Computed values

We ran HSE on CdNb$_{2}$O$_{6}$ (Pbcn, #60) and found that its ΔE$_{f}$ is -2.40 eV per atom.
When Ca5Al6O14 (Cmc21) is calculated with r²SCAN0, the ΔE$_{f}$ is -3.36 eV per atom.
We ran r²SCAN on Na$_{2}$ZnGeO$_{4}$ (Pc, #7) and found that its ΔE$_{f}$ is -1.89 eV per atom.
When NaHg$_{2}$O$_{2}$I (P6$_{2}$22, #180) is calculated with r²SCAN+rVV10, the ΔE$_{f}$ is -0.85 eV per atom.
When Sc4GeTe3 (Cmmm) is calculated with r²SCAN, the ΔE$_{f}$ is -1.27 eV per atom.
We ran r²SCAN+rVV10 on Heusler ScCu$_{2}$In (Fm$\bar{3}$m, #225) and found that its ΔE$_{f}$ is -0.36 eV per atom.
When K$_{2}$S$_{3}$ (Cmc2$_{1}$, #36) is calculated with r²SCAN, the ΔE$_{f}$ is -0.96 eV per atom. Measurements on it find a formation enthalpy of -467.3 kJ/mol (powder, 298.15 K, National Bureau of Standards selected value from evaluated thermochemical measurements).
We ran r²SCAN+rVV10 on NiSnBr$_{6}$ (P$\bar{3}$1c, #163) and found that its ΔE$_{f}$ is -0.73 eV per atom.
When GeNb2O6 (C2/c) is calculated with HSE, the ΔE$_{f}$ is -2.39 eV per atom.
When Lu2O3 (Ia-3) is calculated with r²SCANh, the ΔE$_{f}$ is -3.88 eV per atom. In the lab, Lu2O3 (Ia-3) shows a formation enthalpy of -1878.2 kJ/mol, or -3.8932 eV/atom (298.15 K).
When Heusler ScNi$_{2}$In is calculated with GGA-PBEsol, the ΔE$_{f}$ is -0.48 eV per atom.
We ran r²SCAN on Ca2NiPd2 (Immm) and found that its ΔE$_{f}$ is -0.50 eV per atom.
We ran r²SCAN+rVV10 on BaPdIn$_{3}$ (I4mm, #107) and found that its ΔE$_{f}$ is -0.62 eV per atom.
We ran r²SCAN+rVV10 on Co$_{3}$InSn$_{2}$ (P6/mmm, #191) and found that its ΔE$_{f}$ is 0.01 eV per atom.
We ran r²SCAN on K2MgO2 (Ibam) and found that its ΔE$_{f}$ is -1.89 eV per atom.
We ran r²SCANh on LiNb$_{2}$O$_{5}$ (P2$_{1}$/c, #14) and found that its ΔE$_{f}$ is -2.71 eV per atom.
When hexagonal GdInO$_{3}$ is calculated with r²SCAN, the ΔE$_{f}$ is -2.79 eV per atom.
When Ca$_{3}$VN$_{3}$ (Cmcm, #63) is calculated with r²SCAN, the ΔE$_{f}$ is -1.26 eV per atom.
When Mn$_{2}$VAl (Fm$\bar{3}$m, #225) is calculated with r²SCAN, the ΔE$_{f}$ is -0.36 eV per atom.
When ErBi$_{2}$O$_{4}$I (P4/mmm, #123) is calculated with r²SCAN+rVV10, the ΔE$_{f}$ is -2.18 eV per atom.
When Tm$_{3}$Ru$_{2}$Ge$_{3}$ (Cmcm, #63) is calculated with r²SCAN, the ΔE$_{f}$ is -0.87 eV per atom.
We ran r²SCAN on Ca3In2O6 (Pbam) and found that its ΔE$_{f}$ is -2.56 eV per atom.
When InAsSe (P2$_{1}$/m, #11) is calculated with r²SCAN+rVV10, the ΔE$_{f}$ is -0.40 eV per atom.
We ran GGA-PBEsol on SrHf$_{3}$N$_{4}$ (P6$_{3}$/mmc, #194) and found that its ΔE$_{f}$ is -1.71 eV per atom.